First-principles data

1. Co$_4$GaInY$_4$ in C2/m: MACE-MPA-0 (machine-learned potential) atomic volume 19.2 Å3/atom
2. IrCu2Zn in I4/mmm: DFT (r2SCAN) mass density 12.57 g/cc, mean distance to the closest neighbouring atom 2.612 angstrom, unit-cell parameter a 3.727 angstrom, c lattice constant 7.319 angstrom, average of the 12 shortest interatomic distances from the Cu site 2.620 angstrom
3. CdSSe$_3$Te$_2$Zn$_5$ in Cm: DFT (PBEsol) calculated band-gap energy 0.95 eV
4. ZnS in P3m1, +2.4% biaxial strain in the (0001) plane, other dimensions held: r2SCAN+D3(BJ) calculated minimum vertical band gap 2.490 eV; vs expt.: unstrained ZnS (zincblende, F-43m): band gap 3.66 eV (300 K)
5. ZrO2 in P42/nmc, at 5 GPa: HSE06+BSE refractive index at λ = 589 nm from the Bethe–Salpeter equation 2.341; vs expt.: ZrO2 (tetragonal, P42/nmc): refractive index 2.05 (film, visible region, approximate)
6. Au2Cu3In in P-6m2: DFT (PBEsol) atomic volume 15.4 Å3/atom
7. La3Y3Hg3Mg2Al in Imm2: DFT (PBEsol) lowest optical-branch frequency at the BZ center (negative for an imaginary mode) 30.26 cm⁻¹
8. K2NaNbO4 in I-4: DFT (PBEsol) G$_H$ 9.81 GPa, Hill-averaged Young's modulus 26.70 GPa, c$_{11}$ 64.07 GPa, c$_{12}$ 27.74 GPa, c$_{13}$ 33.64 GPa
9. Ge$_{12}$PbSi$_3$ in P3m1: DFT (r2SCAN) atomic volume 23.2 Å3/atom
10. molybdenum monophosphide (MoP) in P-6m2, under +0.75% shear between [11-20] and [1-100]: DFT (r2SCAN) (remark: without LO-TO splitting) highest optical phonon frequency at Γ 410 cm⁻¹; vs expt.: unstrained MoP (P-6m2): highest zone-centre phonon 409 cm⁻¹ (single crystal, Raman at room temperature)
11. Al$_3$As$_2$GaP$_2$ in Amm2: DFT (r2SCAN) unit-cell parameter a 3.942 angstrom, cell length b 7.881 angstrom, c lattice constant 11.14 angstrom, mass density 3.478 g/cc, mean distance to the closest neighbouring atom 2.399 angstrom, minimum first-shell distance around P 2.384 angstrom
12. Cs4CuAu2Ag in Pmm2: r2SCAN+SOC N(E) within ~0.4 eV of E$_F$ 0.247 states/eV per atom
13. MoSnO4 in P213, -1.5% biaxial strain in the (001) plane: DFT (PBEsol) atomic volume 15.7 Å3/atom
14. HgMgS$_3$Zn in Cm: GAM atomic volume 23.8 Å3/atom
15. CaPtSrZn in F-43m: PET-MAD-S 1.6 (machine-learned potential) polycrystalline longitudinal elastic wave velocity v$_l$ 3.421 km s⁻¹, transverse elastic wave velocity in the polycrystal 1.798 km s⁻¹, Debye temperature Θ$_D$ from the average sound velocity 206.7 K
16. boron arsenate (BAsO$_4$) in F-43m, in the unit cell of BNbO$_4$: MS0 calculated minimum vertical band gap 1.972 eV
17. sulphur (S) in Cmme, 2 GPa: HSE06+D3 calculated minimum vertical band gap 1.527 eV
18. CaOSrTe in P6$_3$mc: r2SCAN+D3(BJ)-ATM hole eff. mass (directional harmonic avg.) 0.741 mₑ
19. AuCu$_5$Ga$_2$ in I4/mmm: hybrid DFT (HSE06) calculated band-gap energy 0.00 eV
20. AgF$_6$V in C2/m, -1% [010] uniaxial strain: Hartree-Fock calculated minimum vertical band gap 10.60 eV
21. cubic double perovskite barium magnesium tungstate: DFT (r2SCAN) calculated minimum vertical band gap 3.377 eV
22. AlIn$_3$O$_6$ in R3: hybrid DFT (HSE06) ΔE$_f$ -1.95 eV/atom
23. MoRuTaW in P4mm: DFT (r2SCAN) ΔE$_f$ -0.12 eV/atom
24. AsBi$_3$S$_2$Se$_4$ in Cm: rVV10 lowest optical-branch frequency at the BZ center (negative for an imaginary mode) 21.48 cm⁻¹
25. AlNiPtTi in F-43m, 8 GPa: EAM (force field) atomic volume 13.9 Å3/atom
26. ZrAgGa in I4mm: DFT (PBEsol) K$_0$ 117 GPa
27. LuNi4Al in F-43m: PET-OMat-S (machine-learned potential) G$_H$ 57.13 GPa, Hill-averaged Young's modulus 151.9 GPa, c$_{11}$ 208.4 GPa, c$_{12}$ 118.8 GPa, c$_{44}$ 67.26 GPa, isotropic Poisson ratio (VRH) 0.330
28. Mg2CdZnO4 in I-42m: PBEsol+D3(BJ)+U CBM effective mass 0.25 mₑ
29. Hf$_3$Ta$_2$Zr in P4/mmm: hybrid DFT (HSE06) N(E) within ~0.2 eV of E$_F$ 1.332 states/eV per atom
30. Fe6Al3VSi2 in Cmmm, +1.6% uniaxial strain along [001], other dimensions held: SCAN+rVV10 N(E) within ~0.4 eV of E$_F$ 0.684 states/eV per atom
31. BaCaCs$_2$Se$_4$Zn in Cm: AM05 (remark: doubtful: it includes the strain energy of another functional's geometry) ΔE$_{mix}$ vs. C2/m Cs$_2$BaZn$_2$Se$_4$ and C2/m Cs$_2$BaCa$_2$Se$_4$ 5.130 meV per atom
32. Se$_4$Te$_2$Zr$_3$ in P-3m1: DFT (r2SCAN) (remark: doubtful: it includes the strain energy of another functional's geometry) ΔE$_f$ -1.40 eV/atom